DFT results

Calculations on YScSbAsO8 [I-4m2] with r²SCAN+D3(BJ)-ATM+SOC yield a calculated energy band gap of 3.54 eV. With vdW-DF-cx, we obtain for epsilon1-Cu3Ge [Pmmn] (-1.5% uniaxial strain along [001]) a calculated energy band gap of 0.00 eV. Calculations on Sc3InN4 [#65] with HSE06 yield a calculated energy band gap of 1.87 eV. With DSH, we obtain for half-Heusler ZrPtSn (-1.5% uniaxial strain parallel to [001]) a calculated energy band gap of 0.99 eV. Calculations on Ge2Si7C [#160] with HSEsol yield a calculated energy band gap of 0.00 eV. Calculations on WRh2Al [I4/mmm] (on the lattice of TaRh2Al) with PBEsol yield a calculated energy band gap of 0.00 eV. With rSCAN, we obtain for ScHgZnAl [#216] (constrained to the ScAgZnAl lattice) a calculated energy band gap of 0.00 eV. Calculations on GaAlS2Se [Cm] (-0.5% biaxial strain in the (100) plane) with HSE06 yield a calculated energy band gap of 2.97 eV. With PBEsol+DMFT, we obtain for Rb2PdF3I [#38] a calculated energy band gap of 0.69 eV. Calculations on Cs2PdH6 [Fm-3m] with sX-LDA yield a calculated energy band gap of 3.63 eV. With r²SCAN, we obtain for Ba2SrMn2O8 [#166] (biaxial ε∥ = +0.75%, (0001) plane) a calculated energy band gap of 1.71 eV. With AM05+SOC, we obtain for LiHfSe2 [#164] a calculated energy band gap of 0.00 eV. With r²SCANh+SOC, we obtain for RbAsSe3 [#71] a calculated energy band gap of 1.38 eV. With HSE06, we obtain for WRuAl2 [#38] a calculated energy band gap of 0.00 eV. With r²SCANh, we obtain for BiRhI6 [#5] (-0.75% uniaxial strain parallel to [100]) a calculated energy band gap of 1.83 eV. With LDA, we obtain for Zn2CdS2Se [#156] a calculated energy band gap of 0.00 eV. Calculations on BaYAg4 [#12] with HSE06 yield a calculated energy band gap of 0.00 eV. With HSE06, we obtain for ScCuHfS4 [#74] a calculated energy band gap of 0.90 eV. Calculations on Rh2GaB2 [I4/mmm] with HISS+SOC yield a calculated energy band gap of 0.00 eV. With HISS+SOC, we obtain for PdGeTe [#31] a calculated energy band gap of 0.00 eV. Calculations on Mo2P3 [#187] with PBEsol yield a calculated energy band gap of 0.00 eV. With PBE0, we obtain for B4P2AsSb [#115] (-1.5% uniaxial strain parallel to [001]) a calculated energy band gap of 2.03 eV. With vdW-DF3-opt1, we obtain for Sn2ZrF8 [#12] a calculated energy band gap of 3.72 eV. Calculations on Ca4N2Se [Cmcm] with DD-r²SCANH yield a calculated energy band gap of 2.19 eV. Calculations on Y2Au2Ga [#65] with HSE06 yield a calculated energy band gap of 0.00 eV. With HISS, we obtain for Cu2GeTe3 [Imm2] (-2.25% uniaxial strain along [001]) a calculated energy band gap of 0.00 eV. With HSE12s, we obtain for SrSnNb2O8 [#12] a calculated energy band gap of 6.10 eV. Calculations on Na2LiI3Br6 [#12] with BLYP yield a calculated energy band gap of 1.01 eV. With HSE12, we obtain for MgZnCd5Te7 [#8] (at 3 gigapascals) a calculated energy band gap of 2.31 eV. Calculations on Ca3SiO [Pm-3m] with HSE06 yield a calculated energy band gap of 0.46 eV. As measured, Ca3SiO (Pnma) has a band gap of 0.87 eV (powder, diffuse reflectance). With HSE06, we obtain for KNaPb2Br6 [R3] (+2.4% uniaxial strain along [1-100]) a calculated energy band gap of 3.50 eV. Calculations on K2NaLiSe2 [#115] with optB88-vdW yield a calculated energy band gap of 2.33 eV.